Calculated properties

| compound | symmetry | system | expt. | method | remark | result |
|---|---|---|---|---|---|---|
| gallium(II) sulfide | P-6m2 | two-dimensional (2D) nanosheet, 1 layer | GaS (P63/mmc): ionisation energy 6.5 eV (ultraviolet photoemission in ultrahigh vacuum) | HSE06@PBE | - | valence band maximum below the vacuum level 6.84 eV |
| zirconium nickel silicide ZrNiSi2 | Pmn21 | (100) face, 7.7 Å film | - | DFT (PBEsol) | - | density of states N(E) averaged over approximately E_F ± 0.2 eV 0.343 states/eV per atom |
| beryllium yttrium niobium silicide Be2YNbSi2 | P-3m1 | neutral interstitial B atom, under +2% of biaxial strain in the (0001) plane (on the ordered crystal's own axes), 24-atom cell | - | DFT (PBEsol) | - | largest displacement of a host atom 0.276 Å |
| hafnium silicate | Cmmm | (010) face, 13.1 Å film | - | PBE0@PBE | - | valence band maximum below the vacuum level 8.91 eV |
| 4H-zinc sulphide | P63mc | (11-20) face, 9.6 Å film | - | PBE+D3(BJ)+U | doubtful: it includes the strain energy of another functional's geometry | specific surface energy 0.66 J/m^2 |
| ordered MoSe0.5Te1.5 | P-3m1 | - | - | rev-vdW-DF2 | - | calculated maximum bandgap in the neighbourhood of the Fermi energy 0.205 eV; calculated occupied-unoccupied gap 0.205 eV |
| B6PN5 | - | sheet | - | MACE-MPA-0+D3(BJ) (machine-learned potential) | - | mean in-plane stiffness (2D Young's modulus) 120.9 N/m |
| AlIn2P2As | P3m1 | P-site Ge (next to 3 Al and 1 In), 1 in 8 | - | DFT (PBE) | - | unit cell dimension a 4.153 Å; c 10.31 Å; doped-site bond distance d_avg, averaged over the 4 nearest neighbours 2.536 Å; change in cell volume per atom 1.007 % |
| K2NiF4-type Rb2MgF4 | I4/mmm | - | - | RPBE | - | calculated maximum bandgap in the neighbourhood of the Fermi energy 6.859 eV; calculated occupied-unoccupied gap 6.859 eV |
| Hf3S2Se2Te2 | C2/m | two-dimensional (2D) nanosheet, 1 layer | - | vdW-DF2 | - | E_vac − E_F 5.03 eV |
| TaVN2 | Imm2 | (100) surface, 4.3 Å film | - | DFT (PBE) | - | specific surface energy 3.26 J/m^2 |
| Fe3Ni2 intermetallic | C2/m | (100) face, 11.6 Å film | - | DFT (PBE) | - | net magnetization 1.89 Bohr magnetons per atom |
| YInN2 | R-3m | neutral O interstitial, 28-atom cell, from the pure elements | - | WC | doubtful: it includes the strain energy of another functional's geometry | formation enthalpy 0.22 eV |
| Ga2PSb | R3m | - | - | r2SCAN+D3(BJ)-ATM | - | formation energy per atom -0.28 eV/atom |
| B2 FeCo | Pm-3m | (110) face, 8.0 Å film | - | PET-OMat-S (machine-learned potential) | - | specific surface energy 2.32 J/m^2 |
| ordered W0.5Mo0.5Se2 | Pm | two-dimensional (2D) nanosheet, 1 layer | - | DFT-LDA | - | E_vac − E_CBM 3.97 eV |
| ordered Mg0.5Hg0.5S | R3m | Hg-site Ga, under +1.5% of biaxial strain in the (0001) plane ({111} on the underlying cubic axes), 1 in 7 | - | DFT (PBEsol) | - | unit cell dimension a 4.158 Å; c 19.35 Å; doped-site bond distance d_avg, averaged over the 4 nearest neighbours 2.314 Å; change in cell volume per atom -0.789 % |
| GaAl2N3 | Cmc21 | Mg substituting for Ga, 1 in 4 | - | DFT (PBEsol) | doubtful | total magnetic moment per cell 0.438 μ_B; highest spin moment of any atom 0.081 μ_B |
| SnSi5Ge6 | Pmm2 | neutral Si vacancy (site 1 of 3), 24-atom cell | - | DFT (r2SCAN) | - | calculated occupied-unoccupied gap 0.000 eV |
| ordered Sc0.5In0.5N | R-3m | Sc-site Ti, 1 in 7 | - | DFT-LDA | - | calculated maximum bandgap in the neighbourhood of the Fermi energy 1.498 eV; calculated occupied-unoccupied gap 0.000 eV |
| NaCl-type gadolinium monosulfide | - | (110) face, 9.8 Å film | - | DFT (r2SCAN) | not the ground state | net magnetization 3.68 Bohr magnetons per atom |
| TiSiN2O | Cc | neutral O vacancy, 30-atom cell | - | DFT (PBE) | - | mean radial shift ⟨Δr⟩ of the defect's first neighbours (negative if inward) -0.211 Å; largest displacement of a host atom 0.287 Å |
| In4Al2Te3Se3 | - | two-dimensional (2D) nanosheet | - | DFT (r2SCAN) | - | formation energy per atom -0.58 eV/atom |
| AgCu2Sn | P21/m | Fe substituting for Cu (next to 2 Ag, 6 Cu and 4 Sn), 12.5% Fe | - | r2SCAN+rVV10 | - | density of states N(E) averaged over approximately E_F ± 0.4 eV 0.286 states/eV per atom; spin polarization around the Fermi energy -17.10 %; total magnetic moment per cell 2.99 μ_B; highest spin moment of any atom 2.815 μ_B |
| Al3SbP2 | Cc | - | - | mBJ | - | calculated maximum bandgap in the neighbourhood of the Fermi energy 1.847 eV; calculated occupied-unoccupied gap 1.847 eV |
| cadmium mercury zinc telluride CdHgZnTe3 | P1 | - | - | PET-MAD-S 1.6 (machine-learned potential) | - | formation energy per atom -0.46 eV/atom |
| rutile-type silica | - | (100) face, 8.4 Å film | SiO2 (amorphous): ionisation energy 9.4 eV | r2SCAN+rVV10 | - | valence band maximum below the vacuum level 9.15 eV |
| scandium gallium aluminum nitride ScGa2Al3N6 | Cm | neutral N vacancy (site 2 of 6), 36-atom cell | - | DFT (PBEsol) | - | calculated maximum bandgap in the neighbourhood of the Fermi energy 2.040 eV; calculated occupied-unoccupied gap 0.000 eV |
| sodium silver lithium selenide Na3AgLi4Se4 | P-43m | - | - | DFT (PBE) | - | incompressibility 32 GPa |
| cadmium oxide | F-43m | - | CdO (fcc, Fm-3m): formation enthalpy -258.2 kJ/mol (298 K) | RPBE | doubtful: it includes the strain energy of another functional's geometry | formation energy per atom -0.88 eV/atom |
| sodium palladium carbide Na2PdC2 | P-3m1 | Pd-site Co, 1 in 6 | - | DFT (PBEsol) | - | unit cell dimension a 4.458 Å; c 5.171 Å; doped-site bond distance d_avg, averaged over the 2 nearest neighbours 1.875 Å; change in cell volume per atom -0.754 % |
| Nb3Zr2C2N3 | Cm | - | - | DFT (PBEsol) | - | density of states N(E) averaged over approximately E_F ± 0.4 eV 0.335 states/eV per atom |